| Formula | Symmetry | System | Theory | Result | experiment |
|---|---|---|---|---|---|
| NbRuCoAl | P4mm, #99 | +1% strain applied along the [001] axis | DFT (PBEsol) | lattice constant a 3.050 Å; lattice constant c 5.868 Å; density 8.517 g/cm³; mean distance to the nearest neighbour 2.585 Å; shortest distance from Ru to its first shell of neighbours 2.610 Å; longest distance from Ru to its first shell of neighbours 3.050 Å | - |
| Cu2Sc2S3Se | C2 | -1% uniaxial strain along [100] | DFT (PBEsol) | lattice constant a 12.36 Å; lattice constant b 5.535 Å; lattice constant c 5.363 Å; density 3.890 g/cm³; mean distance to the nearest neighbour 2.335 Å; shortest distance from Cu to its first shell of neighbours 2.273 Å | - |
| SnSi$_4$CGe$_4$ | R3m, #160 | under 1 GPa | DFT (PBEsol) | lattice constant a 3.816 Å; lattice constant c 47.63 Å; density 4.425 g/cm³; mean distance to the nearest neighbour 2.310 Å; shortest distance from Si to its first shell of neighbours 2.250 Å; longest distance from Si to its first shell of neighbours 2.387 Å | - |
| Fe$_2$HF | P$\bar{4}$m2, #115 | under 6 GPa | DFT (PBE) | lattice constant a 2.584 Å; lattice constant c 5.510 Å; density 5.944 g/cm³; mean distance to the nearest neighbour 1.784 Å; mean distance from the Fe site to its 2 nearest neighbours 1.667 Å | - |
| SnWO$_5$ | Pm, #6 | -2.4% strain applied along the [001] axis | DFT (PBE) | lattice constant a 3.843 Å; lattice constant b 3.799 Å; lattice constant c 6.672 Å; density 6.565 g/cm³; mean distance to the nearest neighbour 1.908 Å; shortest distance from W to its first shell of neighbours 1.811 Å | - |
| Fe$_5$Co$_3$Pt$_2$ | R$\bar{3}$m, #166 | - | DFT (PBE) | lattice constant a 4.166 Å; lattice constant c 25.44 Å; density 11.02 g/cm³; mean distance to the nearest neighbour 2.458 Å | - |
| Tb$_3$Ni$_5$Ga | Imma, #74 | - | DFT (PBE) | lattice constant a 6.891 Å; lattice constant b 12.29 Å; lattice constant c 7.171 Å | - |
| Ba$_4$Zr$_3$TiO$_{12}$ | P4/mmm, #123 | - | DFT (r2SCAN) | lattice constant a 4.165 Å; lattice constant c 16.57 Å; density 6.142 g/cm³; mean distance to the nearest neighbour 2.224 Å | - |
| wurtzite magnesium telluride | - | +1.6% strain applied along the [0001] axis | DFT (PBE) | lattice constant a 4.587 Å; lattice constant c 7.621 Å; density 3.633 g/cm³; mean distance to the nearest neighbour 2.820 Å; shortest distance from Te to its first shell of neighbours 2.820 Å; longest distance from Te to its first shell of neighbours 2.840 Å | unstrained MgTe (P63mc): a = 4.54, c = 7.395 Å; unstrained MgTe (wurtzite, P63mc): density 3.85 g/cm³ |
| CuIn | Imma, #74 | - | DFT (r2SCAN) | lattice constant a 2.929 Å; lattice constant b 4.390 Å; lattice constant c 11.01 Å; density 8.368 g/cm³; mean distance to the nearest neighbour 2.614 Å; shortest distance from Cu to another atom 2.531 Å | - |
| CdHgBr2I2 | P-4m2 | -3% biaxial strain in the (001) plane | PBE+D3(BJ) | lattice constant a 4.186 Å; lattice constant c 12.33 Å; density 5.586 g/cm³; mean distance to the nearest neighbour 2.733 Å; shortest distance from Cd to its first shell of neighbours 2.797 Å; longest distance from Cd to its first shell of neighbours 2.797 Å | - |
| MoSSe | P3m1, #156 | (0001) in-plane biaxial strain of +1% | PBE+D3(BJ) | lattice constant a 3.243 Å; lattice constant c 24.69 Å; density 6.112 g/cm³; mean distance to the nearest neighbour 2.461 Å; shortest distance from Se to its first shell of neighbours 2.520 Å; longest distance from Se to its first shell of neighbours 2.529 Å | MoSSe (P3m1): a = 3.25 Å (film, 1 layer, 13 K, STM height profile) |